Calculated properties

When Fe₂CoGe [F-43m, no. 216] is calculated with GGA-PBEsol, the cell volume per atom is 11 Å3/atom.
We ran DFT-LDA on NbVFe [P4/mmm, no. 123] (1/1 superlattice) and found that its E_form is -0.1 eV/atom.
We ran r2SCAN meta-GGA on Nb2Ir3Ru3 [P-3m1] (2 + 2 superlattice) and found that its density ρ is 15.08 g/cm³, its average nearest-neighbor distance is 2.712 angstrom, its unit-cell edge length a is 5.529 angstrom, its lattice parameter c is 8.864 angstrom, its average distance from Ru to its 12 nearest neighbors is 2.739 angstrom and its average distance from Ir to its 12 nearest neighbors is 2.753 angstrom.
We ran TASK on BaSrIn₂Sn₂H₂ [Pm, no. 6] (1/1 superlattice) (remark: doubtful) and found that its electron effective mass is 0.06 m0.
We ran WC on NiAs-type IrSn and found that its density of states within about 0.4 eV of the Fermi energy is 0.456 states/eV per atom.
We ran PET-MAD-S 1.6+D3(BJ) (machine-learned potential) on KBrF [I4/mmm, no. 139] and found that its E_form is -2.1 eV/atom.
We ran LAK on Mg₂LiY [P4/mmm, no. 123] (1/1 superlattice) and found that its density of states within about 0.4 eV of the Fermi energy is 0.686 states/eV per atom.
We ran SevenNet-0 (machine-learned potential) on Hf₃Ru₂Ir [P4/mmm, no. 123] and found that its E_form is -0.8 eV/atom.
When TaTeSe3 [Ama2] is calculated with HSE12, the density of states within about 0.4 eV of the Fermi energy is 0.223 states/eV per atom.
We ran rSCAN on LiPdAu [P-4m2] (2 + 2 superlattice) (remark: doubtful: it includes the strain energy of another functional's geometry) and found that its E_form is -0.3 eV/atom.
When V₂SiGeO₄ [R-3m, no. 166] (2/2 superlattice) is calculated with GGA-PBEsol (remark: doubtful: it relaxed to a cell whose proportions differ from the given one's by over 8%), the E_form is -1.8 eV/atom.
When MoFePt2 [P4/mmm] is calculated with EAM (force field), the cell volume per atom is 14 Å3/atom.
We ran GFN1-xTB (tight binding) on B₂AsP [P-4m2, no. 115] (3/3 superlattice) and found that its electron effective mass is 0.37 m0.
We ran r2SCAN meta-GGA on Hf4CN2 [I-4m2] and found that its density of states within about 0.4 eV of the Fermi energy is 0.463 states/eV per atom.
We ran r²SCAN+D3(BJ)-ATM+SOC on Mo3Mg [Pm-3n] and found that its cell volume per atom is 16 Å3/atom.
When NbNi₂ [Immm, no. 71] is calculated with r2SCAN meta-GGA, the density of states within about 0.4 eV of the Fermi energy is 0.712 states/eV per atom.
When CdZn5Se6 (alloy, F-43m) is measured, the band gap is 2.43 eV (295 K, free-exciton photoluminescence). When CdZn₅Se₆ [R3, no. 146] is calculated with GGA-PBEsol, the calculated band gap Eg is 1.1 eV.
When a sheet of GaSe (two layers, turned 180°, Se over a deeper Se) is calculated with DFT-LDA, the VBM depth below vacuum is 5.6 eV.
We ran GGA-PBEsol on NbZnCd₂ [P4/mmm, no. 123] and found that its E_form is 0.1 eV/atom.
When La2Cu2Zn4SiGe [Pmm2] (1 + 1 superlattice) is calculated with GGA-PBEsol, the density of states within about 0.4 eV of the Fermi energy is 0.380 states/eV per atom.
We ran PET-OMat-S (machine-learned potential) on TaNbGa [I4mm, no. 107] and found that its cell volume per atom is 17 Å3/atom.
We ran BEEF-vdW on CdI2-type ZrTe₂ and found that its cell volume per atom is 32 Å3/atom.
When Al₂SbAs [Cmmm, no. 65] (1/1 superlattice) is calculated with DFT-LDA (remark: doubtful), the electron effective mass is 0.15 m0.
We ran r2SCAN meta-GGA on SrMgNiPdSi₂ [P2/m, no. 10] (1/1 superlattice) and found that its density of states within about 0.4 eV of the Fermi energy is 0.413 states/eV per atom.
When Pd3Cu2 [R-3m] is calculated with GGA-PBEsol, the density of states within about 0.4 eV of the Fermi energy is 0.929 states/eV per atom.
We ran HSE06 hybrid DFT on MgZnC [P4/mmm, no. 123] (2/2 superlattice) and found that its median optical excitation energy is 5.470 eV.
We ran CHGNet 0.3.0 (machine-learned potential) on CdHgS₂ [P4/mmm, no. 123] (3/3 superlattice) (remark: doubtful: it relaxed to a cell whose proportions differ from the given one's by over 8%) and found that its cell volume per atom is 22 Å3/atom.
When CsBrCl2 [R-3m] is calculated with HSE06 hybrid DFT, the density ρ is 3.342 g/cm³, the average nearest-neighbor distance is 2.687 angstrom, the unit-cell edge length a is 6.389 angstrom, the lattice parameter c is 11.96 angstrom and the average distance from Cs to its 8 nearest neighbors is 3.681 angstrom.
When Ca₂Mg₄Se₃S₃ [P2/m, no. 10] (1/1 superlattice) is calculated with r2SCAN meta-GGA, the E_form is -1.8 eV/atom.
We ran HSE06+BSE on MgZnPN₃ [Cm, no. 8] (2/2 superlattice) and found that its n_BSE(589 nm) is 2.236.
We ran WC on AgCuAuI₂Br₂ [P-4, no. 81] (2/2 superlattice) and found that its E_form is -0.3 eV/atom.
We ran GGA-PBEsol on M-type LuTaO₄ and found that its E_form is -3.3 eV/atom.